Calculated properties

compound; symmetry; system; method; remark; result; observed
BeMnAsCl; Cm; with the lattice vectors of BeMnPCl; rev-vdW-DF2; -; largest spin moment on one atom 4.212 μB; -
BaCrO2; P4/mmm; -3% biaxial strain in the (001) plane, other dimensions held; GGA-PBEsol; -; largest spin moment on one atom 2.726 μB; -
LaTiO3; P-3m1; -; GGA-PBEsol; -; largest spin moment on one atom 0.097 μB; LaTiO3 (orthorhombic perovskite, GdFeO3-type, Pnma): ordered moment 0.57 μB (for Ti, neutron powder diffraction)
Ba2RhCrO5; Fmmm; -; r²SCAN; -; largest spin moment on one atom 2.790 μB; -
ilmenite-type manganese metastannate; -; +3% (0001) biaxial strain; SCAN; -; largest spin moment on one atom 4.517 μB; -
CaMnO₂; R3̄m; -; GGA-PBE; not the ground state; largest spin moment on one atom 4.450 μB; -
Ti₂Nb₃CrN₆; P3m1; -; HSEsol; -; largest spin moment on one atom 2.648 μB; -
Fe₂CrMoO₈; C2/m; -; PBE+U; -; largest spin moment on one atom 3.750 μB; -
CdCl2-type nickel diiodide; -; -; LDA; -; largest spin moment on one atom 0.999 μB; ordered moment 1.6 μB (for Ni, at 4.2 K)
NaNi2AgF7; C2/c; -; r²SCAN; -; largest spin moment on one atom 1.820 μB; -
CrAsS4; -; sheet, +2.25% biaxial strain in its plane; GGA-PBEsol; not the ground state; "largest spin moment on one atom 2.495 μB; energy relative to the unstrained cell 6.968 meV/atom; mean in-plane stress, positive in tension 1.567 N/m"; -
MgCd2CoO4; Cm; -1.5% uniaxial strain along [001]; HSEsol; -; largest spin moment on one atom 2.437 μB; -
VNO₅; P4/n; -; PBE+U; -; largest spin moment on one atom 0.000 μB; -
MnFeBr6; R3; +3.6% biaxial strain in the (0001) plane; r²SCAN; -; largest spin moment on one atom 3.869 μB; -
Ge₂MoCrTe₆; -; sheet, ΔL/L_0 = +2% along the in-plane direction orthogonal to a shortest lattice vector, other dimensions clamped; HSE; -; largest spin moment on one atom 3.393 μB; -
NiHfO₃; R3c; with the lattice vectors of NiTiO₃; r²SCAN; -; largest spin moment on one atom 1.560 μB; -